Computed values

crystal, symmetry, system, theory, result, measured
Cr3B4, Immm, "(100) surface, 4.3 Å film", MACE-MPA-0 (machine-learned potential), specific surface energy 3.50 J/m^2, -
monoclinic ordered Mg0.5Zn0.5Te0.625Se0.375, "Pm, No. 6", -, DFT (PBEsol), CBM effective mass 0.11 m_0, -
zinc blende HgSe, "F-43m, No. 216", -, PET-OMAD-S (machine-learned potential), aggregate compressional wave velocity VP 2.910 km/s; transverse wave speed cT in a polycrystalline solid 1.321 km/s; Debye temperature from elastic constants 144.6 K, "Debye temperature 151 K (from elastic constants, 10 MHz pulse-echo elastic constants)"
orthorhombic CsKSe3, "Cmc2_1, No. 36", -, PET-MAD-S 1.6 (machine-learned potential), volume per atom 34.9 Å3/atom, -
NbPS, Immm, "(001) surface, 6.0 Å film", DFT (r2SCAN), DOS near EF (about ±0.2 eV) 0.403 states/eV per atom, -
(010) monoclinic Li2ScBiS4 surface, "C2/m, No. 12", 7.6 Å thick film, DFT (PBE), conduction band minimum below the vacuum level 3.22 eV, -
trigonal BaSr2Ti3O9, "P-3m1, No. 164", -, DFT (r2SCAN), volume per atom 12.2 Å3/atom, -
orthorhombic Cs2Se, "Pnma, No. 62", "neutral vacancy on the Cs sublattice (3-fold site), 24 atoms/cell", PBE+D3(BJ), calculated largest spacing between adjacent energy levels near the Fermi level 2.174 eV; calculated energy gap between occupied and unoccupied states 0.000 eV, -